Computed values

| compound | symmetry | system | theory | remark | result | experimental value |
|---|---|---|---|---|---|---|
| triclinic ordered TeOI$_{3.5}$Br$_{0.5}$ | P1, #1 | - | rVV10 | without LO-TO splitting | highest-frequency Γ mode without LO–TO splitting 761 cm⁻¹ | - |
| cubic BaPt$_4$Zn | F$\bar{4}$3m, #216 | - | MS-PBEl | - | E$_f$ -0.36 eV/atom | - |
| monoclinic AlGa$_2$P$_2$Sb | Cm, #8 | +2% biaxial strain parallel to (100), zero out-of-plane strain | DFT (PBEsol) | - | E$_{strained}$ − E$_{unstrained}$ 9.515 meV/atom; mean in-plane stress (negative in compression) 3.219 GPa | - |
| orthorhombic WNi$_2$ | Immm, #71 | - | OFR2 | - | density of states within about 0.2 eV of the Fermi energy 0.598 states/eV per atom; mean Fermi speed 4.156 10⁵ m/s | - |
| NaAcPb2Se3S | Immm | - | r2SCAN meta-GGA | - | Se–neighbour distance averaged over the 6 closest atoms 3.080 Å | - |
| monoclinic Li$_2$PbGeS$_3$Se | Cm, #8 | (010) plane strained biaxially by -2% | DFT (PBEsol) | - | volume 20.5 Å³ per atom | - |
| NaLuRuH6 | F-43m | +6.75% shear strain between [110] and [001] | SCAN | - | calculated minimum direct band gap 3.202 eV | - |
| cubic ScNiBi | F$\bar{4}$3m, #216 | using the YNiBi cell parameters | HSE06 hybrid DFT | - | calculated bandgap energy 0.25 eV | - |
| hexagonal Ni$_3$In$_2$Bi | P$\bar{6}$m2, #187 | - | DFT (PBEsol) | doubtful | density of states within about 0.2 eV of the Fermi energy 0.435 states/eV per atom | - |
| MnFeCoSn | Pmmm | - | WC | - | net magnetic moment μ 1.45 μB/atom | MnFeCoSn (F-43m): saturation moment per atom 1.025 μB (5 K, SQUID-VSM magnetometry) |
| tetragonal KAlS$_2$ | P$\bar{4}$m2, #115 | - | GAM | - | E$_f$ -0.77 eV/atom | - |
| cubic Sc$_6$Ga$_2$N | Fm$\bar{3}$m, #225 | (001) plane strained biaxially by +1% | DFT (PBEsol) | - | phonon-limited basal-plane resistivity at 300 K 53.47 micro-ohm cm; ρ$_c$ (phonon-limited, 300 K) 53.58 micro-ohm cm; dimensionless electron–phonon coupling λ$_{el}$-ph 0.290; electron mean free path at 300 K 4.547 nm | - |